Cs3Nb2AsSe11 (Cc): calculated and measured properties

Volume
- calculated, MS2: 32.82 Å³/atom
- calculated, r²SCAN: 33.01 Å³/atom
- calculated, AM05: 32.95 Å³/atom
- calculated, HSEsol: 31.23 Å³/atom
- calculated, r2SCAN+D3: 31.43 Å³/atom
- calculated, DFT-LDA: 28.8 Å³/atom
- calculated, HSE: 33.78 Å³/atom
- calculated, r2SCANh: 32.92 Å³/atom
- calculated, GGA-PBEsol: 30.78 Å³/atom
- calculated, PBE+D3: 30.81 Å³/atom
- calculated, PBE0: 33.71 Å³/atom
- calculated, BLYP: 38.97 Å³/atom
- calculated, revTPSS: 32.74 Å³/atom
- calculated, GGA-PBE: 34.4 Å³/atom
- experiment: 31.08 Å³/atom (diffraction)